[r2SCAN] AlB2-type TiB2 (space group P6/mmm), at 3 GPa: room-temperature resistivity = 7 uOhm cm; vs experiment: TiB2 (P6/mmm) at ambient pressure: resistivity 6.7 μΩ cm (single crystal, 298 K, 16.5 and 90 deg to growth axis)
[r2SCAN] rock-salt SnAs (space group Fm-3m), +1% uniaxial strain along [001]: room-temperature resistivity = 10 uOhm cm; vs experiment: unstrained SnAs (Fm-3m): resistivity 50 μΩ cm (298 K)
[PBEsol] In (space group Cmce): room-temperature resistivity = 18 uOhm cm; vs experiment: In (face-centred tetragonal): resistivity 8 μΩ cm (298 K, at 20-25 C)
[PBEsol] rocksalt zirconium carbide (space group Fm-3m, cubic): room-temperature resistivity = 16 uOhm cm; vs experiment: resistivity 64 μΩ cm (NaCl type (B1), 298 K)
[PBEsol] CsAu2 (space group P6/mmm, hexagonal) (remark: doubtful): room-temperature resistivity = 15 uOhm cm
[r2SCAN] rock-salt LaTe (space group Fm-3m): room-temperature resistivity = 30 uOhm cm; vs experiment: resistivity 50 μΩ cm (NaCl type)
[PBEsol] Nb2Zr2CN (space group P4mm, tetragonal): room-temperature resistivity = 54 uOhm cm
[PBEsol] hcp lithium, uniaxially strained by -3% along [0001]: room-temperature resistivity = 10 uOhm cm; vs experiment: unstrained Li (Im-3m): resistivity 8.55 μΩ cm (DC)
[PBEsol] Ti2HfCN2 (space group I4mm, tetragonal): room-temperature resistivity = 18 uOhm cm
[PBEsol] rock-salt ScAs (space group Fm-3m), -2% biaxial strain in the (001) plane: room-temperature resistivity = 13 uOhm cm; vs experiment: unstrained ScAs (Fm-3m): resistivity 219 μΩ cm (powder, 300 K, four-lead)
[r2SCAN] MoVC (space group P3m1), on the lattice of TaVC: room-temperature resistivity = 15 uOhm cm
[PBEsol] NbTaMo (space group I4mm, tetragonal): room-temperature resistivity = 9 uOhm cm
[r2SCAN] B2 HfRu: room-temperature resistivity = 6 uOhm cm
[PBEsol] CsCl-type MgAg: room-temperature resistivity = 4 uOhm cm; vs experiment: resistivity 4.873 μΩ cm
[r2SCAN] Ta2NbCN2 (space group P-6m2, hexagonal): room-temperature resistivity = 24 uOhm cm
[PBEsol] AuIn2 (space group Fm-3m, cubic), (001) plane strained biaxially by -0.8%: room-temperature resistivity = 8 uOhm cm; vs experiment: unstrained AuIn2 (Fm-3m): resistivity 6.3 μΩ cm (273 K)
[PBEsol] osbornite (titanium nitride), uniaxially strained by -2.4% along [110]: room-temperature resistivity = 13 uOhm cm; vs experiment: unstrained TiN (rock-salt, Fm-3m): resistivity 25 μΩ cm
[r2SCAN] gold (Au) (space group Fm-3m, cubic), (001) plane strained biaxially by -2%: room-temperature resistivity = 3 uOhm cm; vs experiment: unstrained Au (Fm-3m): resistivity 2.4 μΩ cm (300 K)
[r2SCAN] HfNbN (space group P3m1): room-temperature resistivity = 34 uOhm cm
[PBEsol] TiMo3 (space group P4/mmm, tetragonal): room-temperature resistivity = 7 uOhm cm
[r2SCAN] WVN2 (space group P-6m2, hexagonal): room-temperature resistivity = 17 uOhm cm
[PBEsol] silver subfluoride (Ag2F) (space group P-3m1, trigonal), uniaxially strained by +2% along [1-100]: room-temperature resistivity = 15 uOhm cm; vs experiment: unstrained Ag2F (P-3m1): resistivity 90.9 μΩ cm (in the basal plane, 295 K, conductivity, along metallic layers)
[r2SCAN] D022 tantalum trialuminide (remark: doubtful): room-temperature resistivity = 23 uOhm cm; vs experiment: resistivity 141.9 μΩ cm
[PBEsol] TiNbN2 (space group P-6m2): room-temperature resistivity = 34 uOhm cm
[r2SCAN] B2 ZrRu (space group Pm-3m, cubic), pressure: 2 GPa: room-temperature resistivity = 6 uOhm cm
[PBEsol] γ-MoC (space group P-6m2), +1.5% uniaxial strain along [11-20], other dimensions held: room-temperature resistivity = 8 uOhm cm; vs experiment: unstrained MoC (hexagonal): resistivity 50 μΩ cm
[r2SCAN] alpha-titanium (space group P6_3/mmc, hexagonal), (0001) plane strained biaxially by -0.8%: room-temperature resistivity = 44 uOhm cm; vs experiment: unstrained Ti (P63/mmc): resistivity 42 μΩ cm (293 K, handbook value)
[PBEsol] NiCu3 (space group Pmmm): room-temperature resistivity = 3 uOhm cm; vs experiment: Cu0.75Ni0.25 (alloy, Fm-3m): resistivity 30.6 μΩ cm (polycrystal, 293 K, annealed, nominal composition)
[r2SCAN] V2AlC MAX phase (space group P63/mmc), at 12 GPa: room-temperature resistivity = 14 uOhm cm; vs experiment: V2AlC (211 MAX phase, P63/mmc) at ambient pressure: resistivity 25 μΩ cm (300 K)
[PBEsol] B2 YRh (space group Pm-3m): room-temperature resistivity = 7 uOhm cm
[PBEsol] shandite-type Ni3Sn2S2 (space group R-3m): room-temperature resistivity = 43 uOhm cm; vs experiment: resistivity 40 μΩ cm (polycrystal, 98% dense, 300 K, Linseis LSR3-800)
[PBEsol] ZrVSi2 (space group P4/mmm) (remark: doubtful): room-temperature resistivity = 100 uOhm cm